Q: What does r²SCAN-L give for substitutional Hf on the Sc site (HfSc) in ScAg2Sb [P4/mmm, no. 123] (1/8 substitution) (remark: doubtful: it includes the strain energy of another functional's geometry)?
A: The substitution energy is 1.04 eV.

Task: estimate the r²SCAN+rVV10 result for Nb4CrN5 [I4/m, no. 87].
Answer: density of states within about 0.2 eV of the Fermi level 0.367 states/eV per atom, spin polarisation near the Fermi level 20.82 % and largest spin moment on one atom 2.527 μB

Task: estimate the DFT (PBEsol) result for gupeiite (triiron silicide).
Answer: volume 10.6 Å³/atom
Measurements on it find a volume of 11.24 Å³/atom (diffraction).

Q: What does PET-OMat-S+D3(BJ) (machine-learned potential) give for chalcopyrite GaAlAs2 [I-42d, no. 122]?
A: The formation energy is -0.35 eV/atom.

Task: estimate the DFT-LDA result for a (001)-oriented surface of TaRh2 [I4_1/amd, no. 141] (d_slab = 17.9 Å).
Answer: density of states within about 0.2 eV of the Fermi level 0.579 states/eV per atom

Q: What does PBEsol+SOC give for a neutral O vacancy (VO) (site 3 of 3) in gadolinium disilicate (Gd2Si2O7) [C2/m, no. 12] (supercell of 33 atoms) (remark: doubtful)?
A: The net spin moment of the cell is 41.73 μB, the largest spin moment on one atom is 6.741 μB and the largest orbital moment on one atom, in size is 0.019 μB.

Task: estimate the HSEsol result for a (110)-oriented surface of YAu4Sn [P4/mmm, no. 123] (d_slab = 10.3 Å).
Answer: density of states within about 0.2 eV of the Fermi level 0.332 states/eV per atom

Task: estimate the HSE06+D3(BJ) result for substitutional P on the S site (PS) (site 3 of 3) in TaW2S5Se [Cm, no. 8] (x_P = 20%).
Answer: density of states within about 0.4 eV of the Fermi level 0.398 states/eV per atom

Q: What does SOGGA give for Pt5Cu2Ga [Pbam, no. 55]?
A: The density of states within about 0.4 eV of the Fermi level is 0.657 states/eV per atom.

Task: estimate the BEEF-vdW result for substitutional Hg on the Al site (HgAl) (site 3 of 3) in FeCo6Al5 [C2/m, no. 12] (1/15 substitution).
Answer: density of states within about 0.4 eV of the Fermi level 0.509 states/eV per atom, spin polarisation near the Fermi level 13.14 %, net spin moment of the cell 16.05 μB and largest spin moment on one atom 2.766 μB

Task: estimate the r²SCAN+D3(BJ) result for the (10-10) surface of TiV2 [P63/mmc] (4.3 Å film).
Answer: work function 4.00 eV

Q: What does r2SCAN meta-GGA give for substitutional Rh (RhAu) in bcc gold (1/32 substitution)?
A: The density of states within about 0.4 eV of the Fermi level is 0.340 states/eV per atom.

Q: What does r2SCAN meta-GGA give for Co substituting for Pt in Y2PtSi3 [P6/mmm] (1 in 4)?
A: The lattice constant a is 8.060 Å, the lattice constant c is 4.099 Å, the mean distance from the doped site to its 3 nearest neighbours is 2.226 Å and the change in volume per atom is -1.406 %.

Q: What does DFT (PBEsol) give for a (311)-oriented surface of L12 Fe3Ga (d_slab = 5.4 Å)?
A: The calculated band gap is 0.00 eV.

Q: What does MACE-MPA-0 (machine-learned potential) give for substitutional Cd on the Al site (CdAl) (site 2 of 4) in kyanite (Al2SiO5) (1/8 substitution)?
A: The substitution energy is 6.92 eV.

Q: What does HSE06 hybrid DFT give for substitutional Au on the Ru site (AuRu) in Ta2CrRu [Fm-3m, no. 225] (1/8 substitution)?
A: The substitution energy is 2.77 eV.

Q: What does DFT (PBEsol) give for YB4 [P4/mbm]?
A: The volume is 10.0 Å³/atom.
Experiment gives it a volume of 10.16 Å³/atom (diffraction).

Q: What does r²SCAN+rVV10 give for Mg2MnGaN4 [Pmn21]?
A: The calculated widest gap near the Fermi level is 0.515 eV and the calculated gap between filled and empty levels is 0.515 eV.

Task: estimate the r2SCAN meta-GGA result for Ti3SnO8 [Immm].
Answer: hole mass (harmonic mean over directions) 1.946 m_e and energy of mixing from SnO2 and TiO2 in the P42/mnm structure 26.30 meV/atom

Q: What does r2SCAN meta-GGA give for the (010) surface of MnFe3Co2 [Cmmm] (6.0 Å film)?
A: The density of states within about 0.2 eV of the Fermi level is 0.813 states/eV per atom, the spin polarisation near the Fermi level is -59.77 % and the largest spin moment on one atom is 3.243 μB.

Task: estimate the HSE06 hybrid DFT result for a neutral Al vacancy (VAl) (next to 4 P) in In5Al2N2P5 [Imm2, no. 44] (supercell of 28 atoms) (remark: doubtful).
Answer: net spin moment of the cell 0.000 μB and largest spin moment on one atom 0.000 μB

Q: What does r2SCAN meta-GGA give for a (100)-oriented surface of TaNb2C3 [P4/nmm, no. 129] (d_slab = 4.7 Å)?
A: The surface energy is 3.46 J/m2.

Q: What does HISS give for BaTeSe2 [C2/c]?
A: The calculated widest gap near the Fermi level is 1.242 eV and the calculated gap between filled and empty levels is 1.242 eV.

Task: estimate the HSE06 hybrid DFT result for chalcopyrite cadmium silicon diphosphide.
Answer: calculated widest gap near the Fermi level 2.018 eV and calculated gap between filled and empty levels 2.018 eV
Measurements on it find a band gap of 2.21 eV (chalcopyrite).

Task: estimate the SG4 result for a neutral Te vacancy (VTe) in a sheet of TeSe2 (supercell of 36 atoms).
Answer: work function 5.54 eV

Q: What does r2SCAN meta-GGA give for a neutral Ta vacancy (VTa) (next to 6 Mo and 8 Ta) in Ta3Mo2 [R-3m, no. 166] (supercell of 35 atoms) (remark: doubtful: the result may have an error that comes from the set-up or the analysis)?
A: The mean outward shift of the defect site's first shell of neighbours is -0.015 Å.

Task: estimate the HSE12 result for Mn2Bi3 [R-3c, no. 167].
Answer: magnetic moment 1.53 μB/atom

Task: estimate the HSE06 hybrid DFT result for a (0001)-oriented surface of hexagonal YH3O3 [P6_3/m, no. 176] (d_slab = 3.5 Å).
Answer: electron affinity 1.05 eV

Q: What does DFT-LDA give for Pd2P [Cmc2_1, no. 36]?
A: The density of states within about 0.4 eV of the Fermi level is 0.362 states/eV per atom.

Q: What does r2SCAN meta-GGA give for a (010)-oriented surface of Na2AuCoO4 [Amm2, no. 38] (d_slab = 5.4 Å) (remark: not the ground state)?
A: The mean distance to the nearest neighbour is 1.961 Å, the distance between the film's outermost nuclei is 3.578 Å and the shortest distance between two atoms is 1.822 Å.

Task: estimate the r²SCAN+SOC result for the (010) surface of VMo2 [P21/m] (10.9 Å film).
Answer: work function 4.59 eV

Task: estimate the DFT (PBEsol) result for IrPt2B2 [C2/m, no. 12].
Answer: density of states within about 0.2 eV of the Fermi level 0.318 states/eV per atom